Computed values

Crystal; Symmetry; System; Method; Calculated bandgap [eV]; lab value
magnesium oxide (MgO); -; 9 GPa; HSE06@PBE; 7.03; MgO (rock-salt, Fm-3m) at ambient pressure: band gap = 7.8 eV (approximate)
B1 SSr; -; -; HSE06@PBE; 3.47; band gap = 4.3 eV (face-centred cubic)
half-Heusler NiSnTi; -; -; GGA-PBE; 0.48; -
scandium aluminum nitride (Sc3AlN4); P3m1; constrained to the Ga3AlN4 lattice; r2SCANh; 4.04; -
zinc-blende SZn; F-43m; (001) in-plane biaxial strain of -2%; GW (G0W0 from PBE); 3.40; unstrained SZn (zincblende, F-43m): band gap = 3.54 eV (300 K, direct)
TiSiC2; P-4m2; -3% biaxial strain in the (110) plane, other dimensions held; GW (G0W0 from PBE); 0.71; -
2H-CSi; P63mc; shear strain of +2.25% between the [0001] and [11-20] directions; PBE0; 3.86; unstrained CSi (2H, P63mc): band gap = 3.3 eV (indirect)
cesium rubidium hydride (Cs3RbH4); Pm-3m; -; PBE+D4; 1.80; -
zircon-type AsLuO4; -; -; PBE0; 6.39; -
hcp Zn; P63/mmc; (0001) biaxial strain, ε∥ = +2.4%, ε⊥ = 0; GGA-PBE; 0.00; unstrained Zn (P63/mmc): band gap = 0 eV (a metal, no gap)
fluorite-type H2Ti; -; (001) in-plane biaxial strain of -1.5%; r²SCAN; 0.00; unstrained H2Ti (Fm-3m): band gap = 0 eV (metallic, no gap)
NaCl-type HLi; -; 20 GPa; GW (G0W0 from LDA); 4.17; -
antifluorite Li2S; Fm-3m; -2.4% biaxial strain in the (111) plane; HSE06@PBE; 4.24; -
magnesium zinc oxide (MgZn2O3); P3m1; +1.5% [0001] uniaxial strain; PBE0; 3.65; MgZn2O3 (alloy, P63mc): band gap = 3.99 eV (film, optical transmission)
Rb2PtC2; P-3m1; -1.5% biaxial strain in the (0001) plane; revPBE; 1.16; -
scandium arsenide (ScAs); Fm-3m; constrained to the ScSb lattice; r²SCAN; 0.00; unstrained ScAs (Fm-3m): band gap = 0 eV (metallic, no gap)
antifluorite Li2Se; Fm-3m; +1.5% biaxial strain in the (001) plane, other dimensions held; GW (G0W0 from PBEsol); 4.30; -
intermetallic RePt; Pmma; -; GGA-PBEsol; 0.00; -
BP; P-6m2; -; r²SCAN; 0.00; BP (phase not stated): band gap = 2.1 eV (approximate value)
intermetallic TiMoCu2; P-6m2; -; GGA-PBEsol; 0.00; -
tantalum niobium molybdenum carbide (TaNbMoC2); R3m; -; DFT-LDA; 0.00; -
Os; P63/mmc; +0.75% shear strain between [0001] and [1-100]; GGA-PBEsol; 0.00; unstrained Os (P63/mmc): band gap = 0 eV (a metal, no gap)
antifluorite Na2S; Fm-3m; (001) in-plane biaxial strain of +1%; GLLB-SC; 5.63; -
half-Heusler TiNiGe; F-43m; -; GGA-PBE; 0.64; -
scandium aluminum nitride (ScAl2N3); P3m1; constrained to the GaAl2N3 lattice; GW (G0W0 from PBE); 4.00; -
hexagonal diamond Si; -; +1.6% [11-20] uniaxial strain; HSE; 0.73; unstrained Si (4-layer polytype, P63/mmc): band gap = 1.2 eV (optical transmission)
magnesium lead sulfide (MgPbS2); P4/mmm; -; DFT-LDA; 0.00; -
lithium iodide (LiI); Fm-3m; -; GW (G0W0 from PBEsol); 5.92; band gap = 5.9 eV
aluminum arsenide (AlAs); -; (110) biaxial strain, ε∥ = +1.5%, ε⊥ = 0; HSE03; 1.91; unstrained AlAs (zincblende, F-43m): band gap = 2.15 eV (298 K)
β-cristobalite-type GeO2; I-42d; -; RPBE; 3.42; GeO2 (rutile, P42/mnm): band gap = 4.6 eV (single crystal, spectroscopic ellipsometry)
BrCl2Cs3; P-3m1; -; PBE0@PBE; 7.12; -
cadmium telluride (CdTe); -; (001) in-plane biaxial strain of +1%; GGA-PBEsol; 0.58; unstrained CdTe (F-43m): band gap = 1.45 eV (bulk)